When ordered Hf₀.₅Zr₀.₅O₂ (P4̄m2, tetragonal) (-0.75% biaxial strain parallel to (001)) is calculated with DFT (LDA), the energy relative to the unstrained cell is 2.660 meV/atom and the mean in-plane stress, positive in tension is -4.844 GPa.
We ran DFT-PBEsol on ordered Ge₁.₅Si₁.₅N₄ (C2, monoclinic) (-1.5% biaxial strain parallel to (001)) (remark: doubtful) and found that its hole mass (harmonic mean over directions) is 1.422 m_e.
We ran PBE+D3(BJ) on GeSSe (P3m1) and found that its density is 4.887 g/cm³, its mean distance to the nearest neighbour is 2.481 Å, its lattice constant a is 3.513 Å, its lattice constant c is 5.840 Å and its mean distance from the Ge site to its 6 nearest neighbours is 2.494 Å. As measured, GeSSe (β) has a density of 3.6 g/cm³ (after shock compression).
When Zr6Ni16Ge7 (Fm-3m) is calculated with DFT-PBE, the net magnetic moment is 0.00 μB per atom.
We ran DFT-PBE on W2S3Te (Pmc21) (-3.6% uniaxial strain along [100], other dimensions held) (remark: doubtful) and found that its mean electron effective mass is 0.46 electron masses.
When SiO2 (P6222) is calculated with MACE-MPA-0 (machine-learned potential), the volume is 14.0 Å³ per atom. When SiO2 (P6222) is measured, the volume is 13.23 Å³/atom (diffraction).
When TaYBr₇Cl (P1, triclinic) (+2.4% equibiaxial strain in (100), other strain components zero) is calculated with DFT (LDA), the mean electron effective mass is 1.41 electron masses.
When Pb₂Ir₂La₅Gd₃ (F4̄3m, cubic) is calculated with PBE+U, the lattice constant a is 14.29 Å.
We ran DFT (r2SCAN) on a sheet of WSSe (isotropic in-plane strain of -0.8%) (remark: doubtful) and found that its electron affinity is 4.04 eV.
When Zn₂PBr (P3m1, trigonal) is calculated with LAK (remark: doubtful: it includes the strain energy of another functional's geometry), the formation energy is -0.63 eV per atom.
We ran MACE-MPA-0 (machine-learned potential) on CoWGe₂Si₂ (P4/mmm, tetragonal) (remark: without LO-TO splitting) and found that its highest zone-center phonon frequency is 302 cm⁻¹.
We ran GFN1-xTB (tight binding) on WNbS₄ (P6̄m2, hexagonal) and found that its bulk modulus is 57 GPa.
When Zn₂MgO₃ (C2/m, monoclinic) (-0.75% biaxial strain parallel to (001)) is calculated with DFT-PBEsol, the calculated band gap is 1.58 eV. Experimentally, Zn2MgO3 (alloy, P63mc) has a band gap of 3.99 eV (film, optical transmission).
When TiSi (Cmmm, orthorhombic) is calculated with DFT-PBEsol, the volume is 14.2 Å³ per atom.
We ran PET-OMat-S (machine-learned potential) on ordered Sn₀.₅Ge₀.₅Te (R3̄m, rhombohedral) (+1.6% biaxial strain parallel to (0001)) and found that its volume is 30.3 Å³ per atom.
When a sheet of SnCuO₂ (uniaxial strain εyy = +0.8%, y in-plane and ⊥ shortest lattice vector) is calculated with PET-OMAD-S (machine-learned potential), the energy relative to the unstrained cell is 0.387 meV/atom and the uniaxial stress, positive in tension is 0.419 N/m.
We ran DFT-PBEsol on SnMg₄Se₄Te (R3m, rhombohedral) and found that its calculated band gap is 0.51 eV.
We ran DFT (r2SCAN) on CrFeN2 (P-4m2) (on the lattice of VFeN2) and found that its net magnetic moment is 0.55 μB per atom.
When Ni2Cu3Al (Pm) is calculated with EAM (force field), the bulk modulus is 81 GPa.
When ordered Zr₀.₂₅Ti₀.₇₅O₂ (C222, orthorhombic) (-1.5% biaxial strain parallel to (010)) is calculated with LDA+U, the energy relative to the unstrained cell is 5.576 meV/atom and the mean in-plane stress, positive in tension is -4.768 GPa.
We ran vdW-DF-cx on SnGeSi₄O₁₂ (C2, monoclinic) and found that its volume is 12.7 Å³ per atom.
When Ga₂SiTe (P3m1, trigonal) (-1% biaxial strain parallel to (0001)) is calculated with DFT (LDA) (remark: without LO-TO splitting), the highest zone-center phonon frequency is 397 cm⁻¹.
When cubic SrVO3 (Pm-3m) (+2.4% biaxial strain in the (110) plane, other dimensions held) is calculated with DFT-PBEsol, the net magnetic moment is 0.00 μB per atom.
When Ti₃NbSi₄ (Pmmm, orthorhombic) (-2.4% biaxial strain parallel to (001)) is calculated with DFT-PBEsol, the calculated band gap is 0.00 eV.